BaMgSnS4 [I222]
functional: r²SCAN+rVV10
atomic volume: 27.3 Å^3/atom

GaAlGeO5 [Cc]
functional: r²SCAN
atomic volume: 9.4 Å^3/atom

boron trioxide (B2O3) [P32]
functional: r²SCAN+rVV10
atomic volume: 11.8 Å^3/atom
observed: B2O3 (P3121): volume 9.05 Å³/atom (diffraction)

Mo2Tc3Ag3Zn4 [P4/mmm]
functional: r²SCAN
atomic volume: 15.2 Å^3/atom

Ca3PbO4 [Pm-3m]
functional: HSE06
atomic volume: 15.0 Å^3/atom

Hf5CSb3 [P63/mcm]
functional: r²SCAN+rVV10
atomic volume: 19.0 Å^3/atom

Y3Pd8Sb4 [Fm-3m]
functional: r²SCAN
atomic volume: 19.2 Å^3/atom

Y4CI5 [C2/m]
functional: r²SCAN+rVV10
atomic volume: 30.4 Å^3/atom

SrIn6 [P4/nbm]
functional: r²SCAN
atomic volume: 28.3 Å^3/atom

Ti2NbIn [P4/mmm]
functional: r²SCAN
atomic volume: 18.2 Å^3/atom

BaMnZnP2 [I-4m2]
functional: r²SCAN
atomic volume: 21.3 Å^3/atom

SrAcTl2 [Fm-3m]
functional: r²SCAN
atomic volume: 34.4 Å^3/atom